DFT results

Formula	Symmetry	Method	Remark	Result	observed
Rb5Li6B11O22	C2	HSEsol	-	lattice constant a 11.586 Å; lattice constant b 7.079 Å; lattice constant c 13.678 Å; cell angle β 107.37 degrees	-
Co3O4	Fd-3m	r2SCAN+U	-	elastic constant C33 302 GPa; elastic constant C44 114 GPa; elastic constant C66 114 GPa	-
Ca2Fe2O5	Pnma	DFT-r2SCAN	-	isotropic shear modulus 58.6 GPa; isotropic Young's modulus 154 GPa; isotropic Poisson's ratio 0.314; elastic constant C11 209 GPa; elastic constant C12 95.1 GPa; elastic constant C13 96.1 GPa	-
Th3P4-type La3S4	-	DFT-PBEsol	-	isotropic shear modulus 37.5 GPa; isotropic Young's modulus 98.2 GPa; isotropic Poisson's ratio 0.310; elastic constant C11 138 GPa; elastic constant C12 60.0 GPa; elastic constant C13 60.0 GPa	-
Zn2P2S6	C2/m	DFT-r2SCAN	-	lattice constant a 5.973 Å; lattice constant b 10.345 Å; cell angle β 106.32 degrees	a = 5.97 Å (on the paper's own axes)
bismutocolumbite (BiNbO4)	-	PBE+D3	of the electrons alone, at long wavelengths	refractive index 2.47; birefringence 0.133	-
pyrochlore Y2Ti2O7	Fd-3m	vdW-DF2	-	isotropic shear modulus 95.7 GPa; isotropic Young's modulus 243 GPa; isotropic Poisson's ratio 0.269; elastic constant C11 318 GPa; elastic constant C12 104 GPa; elastic constant C13 104 GPa	C11 = 329.5 GPa (single crystal, resonant ultrasound spectroscopy)
B1 GdN	-	r2SCAN0	-	net magnetic moment 3.5 μB per atom	saturation moment per atom = 3.3 μB (0 K)
ErBiW2O9	Pnma	HSEsol	4f levels left out	theoretical least direct gap 4.23 eV	-
wolframite-type ZnWO4	-	BLYP	the highest of several in any direction	LO phonon at Γ 842 cm⁻¹	-
Tl2TeI6	P21/c	DFT-HSE06	-	lattice constant a 7.955 Å; lattice constant b 8.769 Å; lattice constant c 13.739 Å; cell angle β 124.63 degrees	a = 7.765, b = 8.174, c = 13.756 Å (X-ray powder diffraction, on the paper's own axes)
scheelite-type CaMoO4	-	DFT-PBE	without LO-TO splitting	highest zone-center phonon frequency 863 cm⁻¹	highest zone-centre phonon = 877 cm⁻¹ (Raman spectroscopy)
KAg2PS4	I-42m	HSEsol	-	volume 22 Å³ per atom	volume = 22.56 Å³/atom (diffraction)
rhombohedral CuFeO2	-	revPBE	-	lattice constant a 3.092 Å; lattice constant c 17.281 Å	a = 3.04, c = 17.15 Å (delafossite)
perovskite NaMnF3	-	revPBE	-	elastic constant C33 80.4 GPa; elastic constant C44 21.1 GPa; elastic constant C66 23.2 GPa	-
cyanospinel K2Zn(CN)4	-	r2SCAN+rVV10	-	elastic constant C33 27.8 GPa; elastic constant C44 3.0 GPa; elastic constant C66 3.0 GPa	-